DFT results

At the r2SCAN+rVV10 level, B at the Se position (site 2 of 2) in epsilon-InSe in P$\bar{6}$m2, no. 187 (1-in-16 replacement) shows a theoretical largest E$_{g}$ near the Fermi energy of 0.520 eV and a theoretical HOMO-LUMO gap of 0.000 eV. Measurements on undoped InSe (P-6m2) find a band gap of 1.31 eV (4 K, near-band-edge photoluminescence peak).
At the r²SCAN level, the (11$\bar{2}$0) surface plane of CuSnSb in P3m1, no. 156 (10.1 Å thick) shows a workfunction of 4.51 eV.
According to GGA-PBEsol, ZrW2Mo3N6 in P312 has an electronic density of states near the Fermi level (within about 0.4 eV) of 0.441 states/eV per atom.
According to HSE, P at the N position (next to 1 Al and 3 Ga) in InGa$_{5}$Al$_{2}$N$_{8}$ in P$\bar{4}$m2, no. 115 (1-in-16 replacement) has a substitution energy of 1.95 eV.
At the r²SCAN level, a neutral O vacancy (3-fold site) in LaBi2AlO6 in R3 (30-atom cell, from the pure elements) shows an energy of formation of 3.62 eV.
According to HISS, a neutral vanadium vacancy defect in VNbO$_{4}$ in C2/c, no. 15 (cell size N$_{atoms}$ = 24) has a theoretical largest E$_{g}$ near the Fermi energy of 3.663 eV, a theoretical HOMO-LUMO gap of 3.663 eV, a total spin magnetic moment of the cell of 3 Bohr magnetons and a maximum local spin moment of 0.853 Bohr magnetons.
According to r²SCAN, a neutral interstitial N atom in Mg$_{2}$Sc$_{6}$C in Fm$\bar{3}$m, no. 225 (cell size N$_{atoms}$ = 36) (remark: doubtful: the average over energy may be far from the value at the Fermi level itself, and can even change the other way) has an electronic density of states near the Fermi level (within about 0.4 eV) of 0.915 states/eV per atom.
According to HISS, K$_{2}$AgAuSe$_{2}$ in Amm2, no. 38 has a theoretical bandgap energy of 0.93 eV.